Computed values

Within EAM (force field), B2 CoFe (remark: without LO-TO splitting) is found to have a highest zone-center phonon frequency of 289 cm-1.
Within DFT-r2SCAN, TaMn4Ru (space group F-43m) (-1% biaxial strain in the (111) plane) (remark: without LO-TO splitting) is found to have a highest zone-center phonon frequency of 294 cm-1.
Within DFT-r2SCAN, CaCoF$_6$ (space group R$\bar{3}$m) (remark: without LO-TO splitting) is found to have a highest zone-center phonon frequency of 598 cm-1.
cubic zinc sulfide (+2% uniaxial strain along [001], other dimensions held) was studied in PBEsol+U+D3(BJ)-ATM (remark: without LO-TO splitting), where its highest zone-center phonon frequency equals 287 cm-1. As measured, unstrained ZnS (F-43m) has a highest zone-centre phonon of 277 cm⁻¹ (Raman scattering at room temperature).
ordered Ge$_{2.5}$Si$_{1.5}$C (space group R3m) was studied in PET-MAD-S 1.6 (machine-learned potential) (remark: without LO-TO splitting), where its highest zone-center phonon frequency equals 661 cm-1.
Within r2SCAN+D3(BJ), SrOCl (space group C2/m) (on the lattice of CaOCl) (remark: without LO-TO splitting) is found to have a highest zone-center phonon frequency of 912 cm-1.
Within HSEsol, LaNiZnGa$_2$ (space group I$\bar{4}$m2) (remark: without LO-TO splitting) is found to have a highest zone-center phonon frequency of 238 cm-1.
BaSrAsI (space group R3m) was studied in HISS (remark: without LO-TO splitting), where its highest zone-center phonon frequency equals 150 cm-1.
Li$_3$AgCl$_4$ (space group R3m) (-1% biaxial strain in the (0001) plane) was studied in DFT-PBEsol (remark: without LO-TO splitting), where its highest zone-center phonon frequency equals 414 cm-1.
Cd$_3$Zn$_2$Sn (space group P4/mmm) was studied in DFT-HSE06 (remark: without LO-TO splitting), where its highest zone-center phonon frequency equals 131 cm-1.
Within HISS, ScRhAu2 (space group P4/mmm) (remark: without LO-TO splitting) is found to have a highest zone-center phonon frequency of 225 cm-1.
PtAg$_3$ (space group Pm$\bar{3}$m) was studied in DFT-HSE06 (remark: without LO-TO splitting), where its highest zone-center phonon frequency equals 173 cm-1.
Cs$_2$Rb$_2$BeAsP (space group R3m) was studied in r2SCAN+D3(BJ)-ATM (remark: without LO-TO splitting), where its highest zone-center phonon frequency equals 838 cm-1.
LaHS$_2$ (space group P2$_1$/m) (-1% uniaxial strain along [100]) was studied in DFT-PBEsol (remark: without LO-TO splitting), where its highest zone-center phonon frequency equals 2558 cm-1.
Within rev-vdW-DF2, Cu3Au-type Pt$_3$Ge (remark: without LO-TO splitting) is found to have a highest zone-center phonon frequency of 174 cm-1.
In$_4$N$_3$P (space group Pm) was studied in DFT-r2SCAN (remark: without LO-TO splitting), where its highest zone-center phonon frequency equals 544 cm-1.